Calculated properties

When SrCoZnP in P4/nmm is calculated with PBEsol, the volume is 19.2 Å³/atom.
We ran SevenNet-0 (machine-learned potential) on a scandium-on-tungsten substitution (Sc_W) (site 1 of 3) in trigonal ordered W₀.₇₅Mo₀.₂₅S₁.₂₅Te₀.₇₅ in P3m1 (1 in every 9 substituted) (remark: doubtful: it includes the strain energy of another functional's geometry) and found that its substitution energy is -1.71 eV.
Measurements on undoped LiTaO3 (R3c) find an optical gap of 4.64 eV (single crystal, optical absorption). When a nitrogen-on-oxygen substitution (N_O) (site 2 of 3) in triclinic LiTaO₃ (lithium tantalum oxide) in P1̄ (1 in every 18 substituted) is calculated with HSE06, the computed widest gap near the Fermi level is 2.836 eV, the computed gap between filled and empty levels is 2.413 eV, the net spin moment of the cell is 1 μB and the largest spin moment on one atom is 0.667 μB.
When a cerium-on-tantalum substitution (Ce_Ta) in orthorhombic TaLaO₄ (1 in every 4 substituted) is calculated with r2SCAN (remark: doubtful: it includes the strain energy of another functional's geometry), the substitution energy is 2.46 eV.
When the (100) surface plane of tetragonal AgCuSn intermetallic in I4/mmm (slab thickness = 8.2 Å) is calculated with r2SCAN (remark: doubtful: the cells may differ in a second way, such as a distortion that only some of them made, so their differences needn't come from the stated change), the density of states within about 0.2 eV of the Fermi level is 0.344 states/eV per atom.
We ran r2SCAN on the (110) surface plane of cubic MnCu₂Ga intermetallic in Fm3̄m (slab thickness = 8.3 Å) and found that its net moment is 1.03 μB/atom.
We ran r2SCAN on a film with its surfaces parallel to the (112̄0) planes of MgZnIn intermetallic (around 9 Å in thickness) (remark: doubtful) and found that its density of states within about 0.2 eV of the Fermi level is 0.457 states/eV per atom.
We ran r2SCAN on a magnesium-on-scandium substitution (Mg_Sc) in cubic Sc₂RuNi intermetallic in Fm3̄m (1 in every 16 substituted) and found that its density of states within about 0.4 eV of the Fermi level is 0.404 states/eV per atom.
When a selenium-on-sulfur substitution (Se_S) (site 2 of 2) in monoclinic SnHgCu₂S₃Te in Cm (1 in every 12 substituted) is calculated with SevenNet-0 (machine-learned potential), the substitution energy is -0.04 eV.
We ran HSE06 on the (010) surface of La2PtSn2 in C2/m (7.0 Å film) and found that its density of states within about 0.2 eV of the Fermi level is 0.500 states/eV per atom.
When a neutral nickel-site vacancy (V_Ni) (next to 5 Fe, 4 Ni and 3 Rh) in triclinic Fe₄Rh₄Ni₅ intermetallic in P1̄ (supercell size: 26 atoms) is calculated with PBEsol, the density of states within about 0.4 eV of the Fermi level is 1.174 states/eV per atom, the spin polarisation near the Fermi level is -15.75 %, the net spin moment of the cell is 31.8 μB and the largest spin moment on one atom is 2.873 μB.
We ran HISS+SOC on the (010) surface plane of orthorhombic LaYSc₂O₆ (lanthanum yttrium scandium oxide) in Pmn2₁ (slab thickness = 11.5 Å) (remark: doubtful: it includes the strain energy of another functional's geometry) and found that its surface energy is 1.34 J/m2.